Computed values

- gaseous MePO3H2, name: methylphosphonic acid: ωB97M-V//ωB97X-D3(BJ) ionisation energy (vertical) 10.99 eV
- non-crystalline Si3N4 with 4.3 surface NH2 and 4.3 surface NH per square nanometer, reaction N-H* + MoO2Cl2 → N-MoO2Cl* + HCl at a full inhibitor layer of 1,2,4-triazole (bound by triazole + NH2* → C2H2N3* + NH3; 3.4 per nm²), less one molecule per cell,, 1.16 nm² periodic slab, gas held at 10 Pa: transition-state theory on r2SCAN+rVV10 (remark: not checked against measurements; its edge-sharing tetrahedra may be unusually reactive; one patch of a glass that a learned potential made; the slab has a lower form; with estimated vibrations) Arrhenius activation energy at 400 °C, relative to the adsorbed state 1.71 eV, lg(A/s⁻¹) for the forward reaction of the adsorbed reactant, T = 400 °C 13.2, common logarithm of the forward reaction rate coefficient (per second, from the adsorbed state) at 400 °C 0.4, log10 of the backward rate constant (s⁻¹) at 400 °C 12.3, log10 of the probability of reaction per gas-surface collision at 400 °C -6.8
- dried amorphous SiO2, with strained, exposed Si and 1.4 free OH per nm², reaction MoOCl4 → MoOCl2* + Cl* + Cl* (in which further bonds part too, opening one of the surface's Si-O bonds), 1.45 nm² cell, gas at 10 Pa: transition-state theory on rev-vdW-DF2//r2SCAN+rVV10 (remark: this method missed its lab check on sticking probabilities; a lower path may exist; one patch of a glass that a learned potential made; other bonds change too; the slab has a lower form; with estimated vibrations) log10 of the site-normalized net reaction rate in s⁻¹ at 150 °C, with competing channels neglected 4.2, log10 of the site-normalized net reaction rate in s⁻¹ at 250 °C, with competing channels neglected 4.0, log10 of the site-normalized net reaction rate in s⁻¹ at 350 °C, with competing channels neglected 3.7, log10 of the site-normalized net reaction rate in s⁻¹ at 450 °C, with competing channels neglected 3.2
- water molecule taken up intact or as two OH groups by an amorphous oxide of indium, gallium and zinc in the atomic ratio 3:2:1, at a site beside a void where it rests at charge 0 as two hydroxyls, with O bonded to Zn at 2.08 Å, In at 2.13 Å, In at 2.25 Å, and O bonded to In at 2.13 Å, In at 2.46 Å, Fermi level at the conduction band minimum, against water vapour: DD-PBE0 (remark: a learned potential made the glass; not checked against measurements, and a related check on crystals missed; without dispersion; one site in one model) ΔE_f (charge 0) -0.29 eV
- NiAs-type nickel bismuthide, cell and coordinates from the r²SCAN meta-GGA: GGA-PBEsol product of bulk resistivity and electron mean free path for current along a, with constant mean free path 8.18 ×10⁻¹⁶ Ω m², ρ₀λ product along c (constant mean free path approximation) 10.8 ×10⁻¹⁶ Ω m², ρλ (constant λ, from direction-averaged σ) 8.90 ×10⁻¹⁶ Ω m²
- Al(CH3) adlayer on Al-terminated RuAl(100), A = 1.07 nm²: rev-vdW-DF2 work function at an adsorbate density of 8.4 nm⁻² 4.67 eV, adsorbate Bader charge, averaged over the adlayer, at 8.4 adsorbates/nm² 0.03 e, work function at an adsorbate density of 9.3 nm⁻² 4.59 eV, adsorbate Bader charge, averaged over the adlayer, at 9.3 adsorbates/nm² 0.00 e
- B in place of one Ni atom 5.0 Å below the Ni/Si-terminated NiSi(010) surface, axes b < a < c: rev-vdW-DF2 vertical position of B above the clean surface's outermost atoms -4.98 Å, displacement Δr of B from its nominal lattice site 0.71 Å, shortest B–Si distance 2.02 Å, shortest B–Ni distance 2.09 Å, q_Bader(B) -1.39 e, maximum atomic displacement d_max in the host 0.15 Å
- PdBi (P6_3/mmc, hexagonal): RPBE unit cell dimension a 4.3555 Å, c 5.8257 Å [measured: a = 4.23, c = 5.69 Å (diffraction)]
- β-gallium sesquioxide (C2/m, monoclinic), As-for-Ga substitution (As(Ga)), octahedral Ga position, charge q = 0, defect density 1e20 cm⁻³: r2SCAN + T-matrix and Boltzmann transport (remark: this method missed its lab check; the longest shear waves are probably too slow) ⟨τ_ph-def⁻¹⟩ at 1 THz 0.14 ns⁻¹
- H-transfer step from adsorbed CH3C(CH)C(CH2)(CH3)O to the Ru(0001) surface, CH3C(CH)C(CH2)(CH3)O* → CH3C(C)C(CH2)(CH3)O* + H*: r2SCAN+rVV10//rev-vdW-DF2 (remark: the same calculation in rev-vdW-DF2 missed its lab check) activation energy from the adsorbed reactant 0.09 eV
- a-In–Ga–Zn–O with cation ratio In:Ga:Zn = 1:2:1, O atom (bonded to 1 In and 2 Ga; 2.69 Å from the defect) at interstitial H (charge -1; as a hydroxyl; nearest metals Ga at 2.3 Å, Zn at 2.3 Å, In at 2.6 Å, Ga at 2.8 Å and Ga at 3.0 Å): LAK on r2SCAN geometries (remark: such values missed their lab check; a learned potential made the glass; it may ionize in a larger cell; metals trap two of the electrons, and in HSE06 such forms are almost never as stable as charge +1) nuclear quadrupole coupling constant C_Q of ¹⁷O 3.90 MHz
- bare Mo(110), reaction MoCl5 → MoCl5* (between the inhibitors) at a full inhibitor layer of butylamine (bound by BuNH2 → C4H10N* + ½ H2; 5.9 per nm²), 1.54 nm² cell: rev-vdW-DF2//r2SCAN+rVV10 (remark: not checked against measurements; the inhibitors move aside, over an unknown barrier; the top may be a constrained point on the way into the layer) transition-state energy relative to the separated reactants 1.05 eV
- clean (001)-oriented C54 TiSi2 surface, N atom (bonded to 2 C and Si, and to Ti of the surface; one of 2 alike) of intact adsorbed SiH2(NEt2)2, adsorption density 0.64 nm⁻²: PBEsol ΔSCF on r2SCAN+rVV10 geometries (remark: its lab check passed, but had no case like this; the thin slab distorts; the surface is metastable, as it has a lower form; partly dissociated, with a bond stretched by over 18%) binding energy of the N 1s photoemission line (zero at the Fermi level, calibrated using one measured line) 398.41 eV
- amorphous In-Ga oxide (In:Ga = 1:1), Ga atom (bonded to 5 O; 3.61 Å from the defect) at an O vacancy holding two H (charge 0; as two H on metals; the missing O was bonded to 1 In and 2 Ga; nearest metals Ga at 1.8 Å, In at 2.1 Å, Ga at 2.9 Å, Ga at 3.0 Å and Ga at 3.3 Å): HSE06 on r2SCAN geometries (remark: such values missed their lab check; a learned potential made the glass; includes a lasting rearrangement of the glass) nuclear quadrupole coupling constant C_Q of ⁷¹Ga -10.4 MHz
- interstitial N2 molecule in a-InGaZnO of composition In:Ga:Zn = 1:3:2, relative to N2 gas with E_F at the conduction band minimum, for a void-adjacent site whose q = 0 configuration is molecular N2 with neither N metal-bound: HSE06 (relaxed in HSE06) (remark: a learned potential made the glass; not checked against measurements; without dispersion; one site in one model) ΔE_f (charge 0) 1.14 eV
- substitutional W on Sc sites at the Σ5 (210)[001] STGB in L1₂ Al3Sc, areal solute density 0.89 atoms/nm²: RPBE (remark: not checked against measurements) segregation energy from the same sort of site in bulk Al3Sc (negative if bound) at the most stable site -0.40 eV
- Cl_i in a-In-Ga-Zn-O (In:Ga:Zn = 1:3:6), averaged over sites, E_F = CBM, ½Cl2 reference: HSE06 hybrid DFT (remark: a learned potential made the glass; not checked against measurements) ΔE_f (charge -1) -1.13 eV
- thermal ALD of Al3Ti on Al-terminated Al3Ti(110) from Ti(CH3)2Cp2, then Al(CH3)3, then H2, doses: 10 Pa for 2 s then 100 Pa for 10 s then 100 Pa for 10 s, with 5 s purges: a mean-field microkinetic model on rev-vdW-DF2 (worse than guessing on published processes) (remark: this model missed its lab check; the model has no sink for the precursor's carbon, so any that stays limits growth; saturation is unsure, as dense layers rebuild the surface; no growth of Al3Ti, with solid TiC favoured; that may be false, as this functional puts deposition too far uphill) net number of Al atoms deposited per unit area per cycle at 100 °C 0.00 atoms/nm², net number of Ti atoms deposited per unit area per cycle at 100 °C 0.00 atoms/nm²
- isolated neutral Tc–Sb atom pair, head-on impact, CM-frame energies, lowest electronic state obtained: scalar-relativistic r2SCAN (remark: not checked against measurements; r2SCAN's free Tc atom has a configuration that isn't the lowest in CCSD(T)) minimum internuclear distance at a collision energy of 1 eV 1.980 Å, minimum internuclear distance at a collision energy of 3 eV 1.895 Å, minimum internuclear distance at a collision energy of 10 eV 1.725 Å, minimum internuclear distance at a collision energy of 30 eV 1.507 Å, minimum internuclear distance at a collision energy of 100 eV 1.221 Å
- reactant complex of the gas-phase insertion WH2Cp2 + SiCl2 → WH(SiHCl2)Cp2, total electron spin 0: PW6B95-D3(BJ)//ωB97X-D3(BJ) (remark: not checked against measurements) relative enthalpy ΔH at 298 K (isolated reactants taken as zero) -77.1 kJ mol⁻¹
- Ge(001)-(2×1) with all other surface sites capped by H, reaction SiH3* + H* → SiH2* + H2(g) (elimination from an adsorbed fragment; the group's H leaves with the other site's H) at the two atoms of one dimer (Ge-SiH3 and Ge-H), surface supercell of 2.56 nm²: r2SCAN+rVV10 (remark: not checked against measurements; a spin crossing wasn't calculated) activation barrier 2.39 eV, ΔE‡_overall, largest rise from any state to a subsequent one, desorption step included 2.39 eV
- gas-phase reaction MoF6 → MoF5 + F: a collision-limit estimate on r2SCAN-D4//PBE0-D3(BJ) with Lindemann falloff (remark: not checked against measurements) log10 of the upper limit to the rate constant in s⁻¹ at 300 °C in 100 Pa of N2 -18.2
- H-transfer step from adsorbed CH3 to the Co(0001) surface, CH3* → CH2* + H*: rev-vdW-DF2 (remark: this method missed its lab check) activation energy from the adsorbed reactant 0.65 eV
- monoclinic GaInO4Zn (P2/m, monoclinic), substitutional Tc impurity at the Ga site, cation-ordered structure, lowest-energy configuration for each charge state: HSE06 hybrid DFT (remark: the supercell may bias an open shell's anisotropy; not checked against measurements) formation energy relative to the unstrained crystal at -1.5% hydrostatic volume strain, charge +1, Fermi energy at the valence band edge 120 meV, formation energy relative to the unstrained crystal at +1.5% hydrostatic volume strain, charge +1, Fermi energy at the valence band edge -116 meV, formation energy at -2% (001) biaxial strain relative to the unstrained crystal, charge state +1, Fermi level at the valence band maximum -19 meV, formation energy at +2% (001) biaxial strain relative to the unstrained crystal, charge state +1, Fermi level at the valence band maximum 29 meV, change in defect formation energy at -1% strain under uniaxial stress along [100], charge state +1, Fermi level at the VBM -40 meV, change in defect formation energy at +1% strain under uniaxial stress along [100], charge state +1, Fermi level at the VBM 37 meV